Within r²SCAN, Sr2Ga3Si7 (space group #12) (spin-paired calculation) is found to have a volume of 22.6 A^3/atom. Within r²SCAN, the (1 1 1) face of BaLu2S4 (space group #62) is found to have a γ_surf of 0.85 J/m2. NiPd11Tl4H3 (space group #47) was studied in r²SCAN (remark: the magnetic order is undecided), where its net magnetic moment μ equals 0.04 μ_B/atom. Within r²SCAN, FePdAl2 (space group #123) is found to have a ΔEf of -0.58 eV atom⁻¹. Within r²SCAN+rVV10, MgSb2SiTe6 (space group P-1) is found to have a density ρ of 5.60 g/cm3, an energy relative to competing phases of 38 meV atom⁻¹, an atomisation energy per atom of 3.00 eV atom⁻¹ and a density of states at the Fermi level of 0.41 per eV per atom. TbTm4OsTe4 (space group P21/m) was studied in r²SCAN+rVV10 (remark: 4f moments left out), where its net magnetic moment μ equals 0.00 μ_B/atom. NaLiMgS2 (space group #156) was studied in r²SCAN+rVV10, where its ΔEf equals -1.53 eV atom⁻¹. Y2NbS5 (space group #15) was studied in r²SCAN+rVV10, where its net magnetic moment μ equals 0.00 μ_B/atom. LiCuIn2Te4 (space group #7) was studied in r²SCAN+rVV10, where its net magnetic moment μ equals 0.00 μ_B/atom. Ba2Si5N8 (space group #31) was studied in r²SCAN, where its net magnetic moment μ equals 0.00 μ_B/atom. Within r²SCAN+DMFT at 600 K with a fixed double counting, paramagnetic, Sr3LaFe4Zn4As8 (space group #99) (double counting: fixed, bands: r2scan, kelvin: 600) is found to have an energy gap from paramagnetic DMFT of 0.0 eV, a largest screened local moment along one axis from paramagnetic DMFT of 1.13 Bohr magnetons and a largest single-axis instantaneous local moment from dynamical mean-field theory of 2.13 Bohr magnetons. Within r²SCAN, BaPF (space group P2221) is found to have a density ρ of 4.11 g/cm3 and an atomisation energy per atom of 4.66 eV atom⁻¹. NaMn3CrSe5 (space group #40) was studied in r²SCAN, where its maximal altermagnetic spin-splitting energy equals 0.40 eV, its average altermagnetic spin splitting equals 0.084 eV and its energy gain of the most stable altermagnetic configuration over the lowest non-altermagnetic one equals 10.5 meV per magnetic atom. Within r²SCAN+U, LiMgZnCoMn2O8 (space group #31) is found to have a volume expansion on Li insertion, relative to the empty host of -0.1 %, an average voltage for full Li extraction of 4.81 V, a mean Li–host binding energy of 4.81 eV, an energy above competing phases after complete Li removal of 73 meV atom⁻¹ and a largest strain induced by complete lithium deinsertion of 0.8 %. NbAsS5 (space group #2) was studied in r²SCAN+rVV10, where its ΔEf equals -0.56 eV atom⁻¹. Within r²SCAN, BaCuZnF7 (space group P21/m) is found to have a largest local moment of 1.20 Bohr magnetons, a saturation magnetization of 0.00 T and a lowest energy among non-FM spin configurations, referenced to FM of -5.4 meV per magnetic atom. Ca5GeP2 (space group Cmcm) was studied in PET-MAD, harmonic, on a structure that the potential relaxed and DFT didn't, where its lowest Γ-point optical phonon frequency from a machine-learned potential (negative if imaginary) equals -52 1/cm, its highest Γ-point phonon frequency without LO-TO splitting (machine-learning potential) equals 302 1/cm, its MLIP-predicted frequency of the softest cell-doubling mode (negative for an unstable mode) equals -51 1/cm, its frequency of the most unstable phonon mode with a machine-learned interatomic potential (negative, or 0 if all modes are stable) equals -52 1/cm and its maximum phonon frequency (machine-learning potential) equals 310 1/cm. CaVO2 (space group R-3m) was studied in r²SCAN+U, where its modulus of rigidity (G) equals 98 GPa and its E-modulus equals 240 GPa. Within r²SCAN+rVV10, the (110) surface of ScZr2NbFe8 (space group P-4m2) is found to have a γ_surf of 2.78 J/m2. Within r²SCAN, YMoAlC (space group Pnma) is found to have a net magnetic moment μ of 0.00 μ_B/atom. The (2 1 0) face of FeRu (space group #221) was studied in r²SCAN, where its workfunction equals 4.28 eV. The (1 0 0) face of TlAgMoS4 (space group #82) was studied in r²SCAN+rVV10, where its valence band maximum below the vacuum level equals 6.12 eV. Mn3WN4 (space group P-43m) was studied in r²SCAN, where its magnetisation with non-collinear order allowed equals 0.00 T and its net magnetic moment per magnetic atom with unconstrained spin directions equals 0.00 Bohr magnetons. Within G₀W₀@HSE06 with spin-orbit coupling, GaGe2Te (space group #164) is found to have a signed inversion gap at the G0W0 level (negative when bands are inverted) of 1.28 eV and a classification margin from one-shot GW of 1.28 eV. Within r²SCAN, Y2Pd2O7 (space group #227) is found to have a ΔEf of -2.15 eV atom⁻¹. ScTiCo2 (space group #225) was studied in r²SCAN, where its density ρ equals 6.10 g/cm3, its energy relative to competing phases equals 33 meV atom⁻¹, its atomisation energy per atom equals 4.88 eV atom⁻¹ and its density of states at the Fermi level equals 0.36 per eV per atom. Within r²SCAN+rVV10, AuRuF7 (space group P21) is found to have a ΔEf of -1.64 eV atom⁻¹. The (2 1 0) face of Cr2IrO6 (space group #136) was studied in r²SCAN, where its γ_surf equals 1.63 J/m2. V3O4 (space group #214) was studied in r²SCAN, where its density ρ equals 4.99 g/cm3, its energy relative to competing phases equals 48 meV atom⁻¹ and its atomisation energy per atom equals 6.13 eV atom⁻¹. Measurements on MgSiO3 (enstatite, Pbca) find a band gap of 8.8 eV (300 K, normal-incidence specular reflectance). akimotoite (magnesium metasilicate) (space group #148) was studied in DD-RSH-CAM, where its calculated band gap equals 10.20 eV. Experiment gives BaMn2As2 (I4/mmm) an ordered moment of 3.9 μB (ThCr2Si2 type, for Mn). BaMn2As2 (space group I4/mmm) was studied in r²SCAN, where its largest local moment equals 3.94 Bohr magnetons, its saturation magnetization equals 0.00 T and its lowest energy among non-FM spin configurations, referenced to FM equals -441 meV per magnetic atom. Ra2SiO4 (space group #12) was studied in r²SCAN, where its modulus of rigidity (G) equals 27 GPa and its E-modulus equals 72 GPa.